Simulation summary

trigonal barium manganese niobate (space group No. 164), neutral vacant Nb site (VNb), 30-atom host supercell by sX-LDA (remark: doubtful) → calculated largest spacing between adjacent energy levels near the Fermi level 0.806 eV, calculated energy gap between occupied and unoccupied states 0.223 eV, total spin magnetic moment of the cell 5 μ_B, largest local magnetic moment (spin contribution) 3.819 μ_B
davemaoite (monocalcium silicate) (space group No. 221), substitutional K impurity at the Ca site (KCa), on 1 of 7 sublattice sites by HSE06 → calculated largest spacing between adjacent energy levels near the Fermi level 5.560 eV, calculated energy gap between occupied and unoccupied states 0.000 eV
chalcopyrite-type zinc germanium diphosphide by PBEsol → calculated largest spacing between adjacent energy levels near the Fermi level 1.069 eV, calculated energy gap between occupied and unoccupied states 1.069 eV [measured: band gap = 2.1 eV (chalcopyrite)]
MgSnBi2 (space group I-42d) by TPSSh (remark: doubtful) → calculated largest spacing between adjacent energy levels near the Fermi level 0.275 eV, calculated energy gap between occupied and unoccupied states 0.275 eV
orthorhombic calcium scandium oxide (space group No. 63), substitutional Na impurity at the Ca site (NaCa), on 1 of 6 sublattice sites by r²SCAN → calculated largest spacing between adjacent energy levels near the Fermi level 3.427 eV, calculated energy gap between occupied and unoccupied states 0.000 eV
triclinic SrHgAs$_{2}$O$_{7}$ (space group No. 2), substitutional Ag impurity at the Hg site (AgHg), on 1 of 4 sublattice sites by r²SCANh (remark: doubtful) → calculated largest spacing between adjacent energy levels near the Fermi level 1.769 eV
rhombohedral Zn$_{3}$S$_{2}$Te (space group No. 160) by WC → calculated largest spacing between adjacent energy levels near the Fermi level 0.205 eV, calculated energy gap between occupied and unoccupied states 0.205 eV
wolframite-type GaTaO4 (space group P2/c), Ir substituting for Ga, 12.5% Ir by LDA → calculated largest spacing between adjacent energy levels near the Fermi level 1.638 eV, calculated energy gap between occupied and unoccupied states 1.638 eV [measured: undoped GaTaO4 (P2/c): band gap = 4.61 eV (powder, diffuse reflectance)]
tetragonal RaPo$_{3}$ (space group No. 127), substitutional Sb impurity at the Po site (SbPo) (6-fold site), on 1 of 24 sublattice sites by HSE06 (remark: doubtful: the cells may be in different spin or electronic states, so their differences needn't come from the stated change) → calculated largest spacing between adjacent energy levels near the Fermi level 0.976 eV, calculated energy gap between occupied and unoccupied states 0.000 eV
rhombohedral calcium titanium trioxide (space group No. 148), substitutional F impurity at the O site (FO), on 1 of 24 sublattice sites by HISS (remark: doubtful) → calculated largest spacing between adjacent energy levels near the Fermi level 3.180 eV [measured: undoped CaTiO3 (Pnma): band gap = 3.4 eV]
orthorhombic silver aluminium oxide (space group No. 33), substitutional Ga impurity at the Al site (GaAl), on 1 of 8 sublattice sites by r²SCAN0 → calculated largest spacing between adjacent energy levels near the Fermi level 3.400 eV, calculated energy gap between occupied and unoccupied states 3.400 eV [measured: undoped AgAlO2 (orthorhombic β, Pna21): band gap = 2.95 eV]
SnGe7Si4 (space group Pm), neutral H interstitial, 24-atom cell by HSE06 → calculated largest spacing between adjacent energy levels near the Fermi level 0.640 eV, calculated energy gap between occupied and unoccupied states 0.000 eV